Compound  Symmetry  System  Method  Remark  Result  expt.
HfPtS2Te2  -  sheet  r2SCAN meta-GGA  doubtful  valence band maximum below the vacuum level 4.62 eV  -
ordered Zr0.25Ti0.75N  I4/mmm, #139  -  PW91  -  mean density of states in a window of roughly ±0.4 eV centred on E_F 0.429 states/eV per atom  -
VFeO4-II  -  -  r2SCAN meta-GGA  not the ground state  net magnetic moment μ 0.83 μB/atom  -
Pb5C4Ge  R3m, #160  -  DFT-LDA  -  heat of formation 1.36 eV atom⁻¹  -
ZrBaO2  R3m, #160  -3% uniaxial deformation along [0001], cell otherwise fixed  DFT (PBEsol)  -  average Fermi velocity 1.869 10⁵ m/s  -
AgLi5O2S  P4/mmm, #123  ε_[100] = -1.5%, uniaxial  PBE0@PBE  -  calculated band gap E_g 4.26 eV  -
GaIn4As2Sb3  R3m, #160  -  PET-OMat-S (machine-learned potential)  -  volume 32.7 Å3/atom  -
ordered Zr0.5Ti0.5Si  Cmmm, #65  -  MACE-MPA-0 (machine-learned potential)  -  isotropic shear modulus μ (Hill approximation) 33.97 GPa; VRH Young's modulus 92.76 GPa  -
FeCrO3  R32, #155  -  DFT (PBEsol)  doubtful: it includes the strain energy of another functional's geometry  heat of formation -1.63 eV atom⁻¹  -
AuIn2  Fm-3m  -  DFT-LDA  -  mean nearest-neighbour distance 2.803 Å; lattice constant a 6.473 Å; average distance from the In site to its 4 nearest neighbors 2.803 Å  a = 6.51 Å (CaF2 type)
Ru3Cu2NiAl6  Cmmm  -1.2% uniaxial strain along [010]  rev-vdW-DF2  -  calculated band gap E_g 0.00 eV  -
Sn4Pb4C5Ge3  P3m1  -  r2SCAN meta-GGA  doubtful: it includes the strain energy of another functional's geometry  heat of formation 0.94 eV atom⁻¹  -
GaN  P63/mmc, #194  -  PBE+D3(BJ)-ATM  -  volume 11.4 Å3/atom  GaN (P63mc): volume 11.52 Å³/atom (diffraction)
V4TaHfN6  P3m1, #156  biaxially strained by -2.4% in the (10-10) plane, cell otherwise fixed  r2SCAN meta-GGA  -  mean density of states in a window of roughly ±0.4 eV centred on E_F 0.653 states/eV per atom; ⟨σ_∥⟩ (tension positive) -19.83 GPa  -
Cu2AuAl  Fm-3m  at 7.5 GPa  r2SCAN meta-GGA  -  mean density of states in a window of roughly ±0.2 eV centred on E_F 0.240 states/eV per atom; average Fermi velocity 13.22 10⁵ m/s  -
Hf8N5  P-4m2, #115  -  r2SCAN meta-GGA  -  lattice constant a 4.485 Å; unit cell dimension c 9.139 Å; density 13.53 g/cm^3; mean nearest-neighbour distance 2.207 Å; min. Hf–1NN distance 2.148 Å; maximum distance from Hf to its first-shell neighbors 2.342 Å  -
PtK2C2  P-3m1, #164  -  r2SCAN meta-GGA  without LO-TO splitting  highest optical phonon frequency at Γ 1829 cm^-1  highest zone-centre phonon 1840 cm⁻¹ (powder, Raman)
ordered Sn0.5Si0.5O2  Cmmm, #65  under biaxial strain of -3% in the (100) plane  HSE06@PBE  -  calculated E_g (direct) 4.543 eV  -
MgCuNi  P3m1, #156  -  WC  -  volume 12.9 Å3/atom  -
GaInY2O6  P-6m2, #187  -  HSEsol  -  calculated E_g (direct) 4.139 eV  -
GeSe  -  sheet  DFT (PBE)  -  valence band maximum below the vacuum level 4.54 eV  -
GaAl3As3Sb  Ima2  -  DFT (PBEsol)  -  heat of formation -0.30 eV atom⁻¹  -
CoAg  Cmmm  -  DFT (PBE)  -  mean density of states in a window of roughly ±0.2 eV centred on E_F 1.056 states/eV per atom; average Fermi velocity 3.353 10⁵ m/s; near-E_F spin polarization -73.30 %; maximum local spin moment 1.833 μ_B  -
Heusler SnCo2Ti  -  -  DFT-LDA  -  net magnetic moment μ 0.42 μB/atom  saturation moment per atom 0.472 μB (Heusler, L2_1)